First-principles data

| Compound | Space group | System | Functional | Remark | Result | measured |
|---|---|---|---|---|---|---|
| GaTi5 | #65 | - | DFT (r2SCAN) | - | cell volume per atom 16.6 Å³/atom | - |
| PtRb2P2 | #63 | - | DFT (r2SCAN) | - | E_form -0.65 eV/atom | - |
| Al3Ga2P2Sb3 | #160 | - | PET-OMAD-S (machine-learned potential) | - | polycrystalline shear modulus in the Voigt-Reuss-Hill approximation 30.23 GPa; Young's modulus (Voigt–Reuss–Hill average) 77.65 GPa; elastic stiffness c11 105.1 GPa; elastic stiffness c12 40.37 GPa; elastic stiffness c13 32.59 GPa; elastic stiffness c33 119.3 GPa | - |
| Ru2LaGeP | #107 | - | MS-PBEl | - | E_form -0.90 eV/atom | - |
| AuSrH3 | #160 | - | r2SCAN+rVV10 | - | conduction-band effective mass 0.30 m_0 | - |
| HgCd3S2Se2 | #160 | shear strain of +1.12% between the [0001] and [11-20] directions | DD-r2SCANH | - | calculated minimum direct band gap 1.196 eV | - |
| HgBaAsH | #129 | - | DFT (r2SCAN) | - | N(E) within ~0.2 eV of EF 0.099 states/eV per atom | - |
| Ni3S | #63 | with the lattice vectors of Pd3S | DFT (r2SCAN) | without LO-TO splitting | highest phonon wavenumber at q = 0 (without LO–TO splitting) 328 1/cm | - |
| Te3SeO8 | Pm | - | SevenNet-0+D3(BJ) (machine-learned potential) | doubtful: it relaxed to a cell whose proportions differ from the given one's by over 8% | cell volume per atom 14.3 Å³/atom | Te3SeO8 (P-1): volume = 14.64 Å³/atom (diffraction) |
| Pb2CsRbAs2 | #12 | - | SevenNet-l3i5 (machine-learned potential) | - | cell volume per atom 37.6 Å³/atom | - |
| WTiC2 | #160 | - | hybrid DFT (HSE06) | without LO-TO splitting | highest phonon wavenumber at q = 0 (without LO–TO splitting) 779 1/cm | - |
| ZnSr2Ba | #99 | - | PET-OMAD-S (machine-learned potential) | - | K0 15 GPa | - |
| Sr3BSbO3 | P63/mmc | - | DFT-PBEsol | - | E_form -2.40 eV/atom | - |
| Mn3Co2O8 | #186 | - | BEEF-vdW | not the ground state | E_form -1.46 eV/atom | - |
| Zn2Mg2SeTe3 | #115 | - | DFT-PBEsol | - | lowest q = 0 optical phonon frequency ν_opt (minus sign if imaginary) 37.03 1/cm | - |
| BiAuLiCs | #40 | - | DFT (LDA) | doubtful: the gap is so narrow that the bands may be crossed or inverted | calculated band-gap energy 0.07 eV | - |